DFT results

GFN1-xTB (tight binding) predicts that AlGaAs<sub>2</sub> in P3m1 has a B<sub>0</sub> of 61 GPa. LDA predicts that low cristobalite (silicon(IV) oxide) has a B<sub>0</sub> of 11 GPa. When SiO2 (P41212) is measured, the bulk modulus is 16.4 GPa (Hill average of Brillouin-scattering elastic constants). MACE-MPA-0 (machine-learned potential) predicts that Ir2Cu in I4/mcm has a B<sub>0</sub> of 284 GPa. optB88-vdW gives metallic silver a B<sub>0</sub> of 97 GPa. Measurements on it find a bulk modulus of 100 GPa (fcc). PET-MAD-S 1.6 (machine-learned potential) predicts that W<sub>3</sub>VCN<sub>3</sub> in P3m1 has a B<sub>0</sub> of 314 GPa. SevenNet-l3i5 (machine-learned potential) gives TiAlP2 in P-4m2 a B<sub>0</sub> of 91 GPa. MACE-MPA-0 (machine-learned potential) gives Ru<sub>2</sub>PbSrO<sub>6</sub> in Amm2 a B<sub>0</sub> of 123 GPa. LDA gives simple cubic elemental antimony a B<sub>0</sub> of 63 GPa. In experiments on Sb (trigonal, R-3m), the bulk modulus is 42 GPa. LDA predicts that delta-vanadium(III) nitride has a B<sub>0</sub> of 364 GPa. When VN (Fm-3m) is measured, the bulk modulus is 268 GPa (single crystal, film, Voigt-Reuss-Hill average of measured single-crystal elastic constants). SevenNet-l3i5 (machine-learned potential) predicts that HgCd<sub>2</sub>S<sub>2</sub>Se in P3m1 has a B<sub>0</sub> of 50 GPa. PET-MAD-S 1.6 (machine-learned potential) predicts that Mg<sub>4</sub>CdSSe<sub>4</sub> in Imm2 has a B<sub>0</sub> of 50 GPa. MACE-MPA-0 (machine-learned potential) gives La3ScN in Pm-3m a B<sub>0</sub> of 49 GPa. PBEsol predicts that MoTiN in P3m1 has a B<sub>0</sub> of 246 GPa. MACE-MPA-0 (machine-learned potential) gives PbRu<sub>2</sub>Si in P2<sub>1</sub> a B<sub>0</sub> of 145 GPa. SevenNet-l3i5 (machine-learned potential) predicts that Co<sub>6</sub>TiSi<sub>6</sub> in P6/mmm has a B<sub>0</sub> of 212 GPa. PBEsol gives Ga<sub>3</sub>Y in Pm-3m a B<sub>0</sub> of 77 GPa.